| crystal | space group | system | theory | theoretical lowest direct band-gap energy E_dir [eV] | observed |
|---|---|---|---|---|---|
| α-LiFeO2-type LiInO2 | - | +3.6% biaxial (100) strain at constant perpendicular cell length | HSE06@PBE | 3.663 | - |
| SrTiO3 | Amm2 | - | DFT (PBE) | 2.479 | SrTiO3 (Pm-3m): smallest direct gap = 3.74 eV (photoelectrolysis quantum efficiency) |
| Li2TaNbO6 | R3 | under +2.25% shear between [11-20] and [0001] | DFT (PBE) | 3.507 | - |
| Cd2Zn3S5 | R3m | -3% biaxial (11-20) strain at constant perpendicular cell length | WC | 1.678 | - |
| HfSSe | P3m1 | - | GW (G0W0@PBE) | 2.390 | - |
| Sc2ZrN2S2 | P-6m2 | - | HSE06 hybrid DFT | 1.904 | - |
| ringwoodite (Mg2SiO4) | - | +2% [001] uniaxial strain | HSE06@PBE | 6.794 | unstrained Mg2SiO4 (forsterite, Pnma): band gap = 7.8 eV |
| MgGeSSe | R3m | - | HSE06@PBE | 1.716 | - |
| Ge3Si | R-3m | +0.5% biaxial strain in the (0001) plane | DFT (PBEsol) | 0.209 | - |
| cubic Na3Sb | - | - | HSE06 hybrid DFT | 1.126 | Na3Sb (hexagonal, Na3As type, P63/mmc): band gap = 1.1 eV (n-type) |
| InGaSe2 | - | sheet | PBE+D3(BJ) | 1.713 | - |
| HfO2 | P42/nmc | +1.5% [100] uniaxial strain | HSE06@PBE | 6.449 | unstrained HfO2 (phase not stated): smallest direct gap = 5.9 eV |
| CdSO3 | P21/m | - | DFT-LDA | 3.364 | - |
| Cd2SSe | P3m1 | at 0.5 GPa | GW (G0W0@PBEsol) | 1.405 | - |
| Cs3TlCl6 | Fm-3m | - | TPSS | 3.039 | - |
| ZrRuN2 | R-3m | under +3.6% shear between [0001] and [1-100] | DFT (PBEsol) | 0.648 | - |
| InGa3Se2S2 | P3m1 | +1% [11-20] uniaxial strain | HSE06@PBE | 1.484 | - |
| Ta2O5 | Cm | - | DFT-LDA | 3.138 | Ta2O5 (Amm2): band gap = 4.0 eV (powder, diffuse reflectance) |
| spinel MgGa2O4 | - | (001) plane strained biaxially by +2% | HSE06@PBE | 4.510 | - |
| CaC2 | R-3m | - | HSE06@PBE | 5.228 | - |
| InTe | P63/mmc | on the lattice of InSe | HSE06 hybrid DFT | 1.908 | unstrained InTe (tetragonal TlSe-type, I4/mcm): band gap = 0.4 eV (77 K, scanning tunnelling spectroscopy) |
| Sn4SSe3 | Pm | - | SCAN | 0.981 | Sn4SSe3 (alloy, Pnma): band gap = 0.94 eV (300 K) |
| In2GaP3 | P3m1 | - | HSEsol | 1.291 | - |
| WMo3S8 | Pmm2 | (001) plane strained biaxially by +0.8% | PBE+D3(BJ) | 1.451 | - |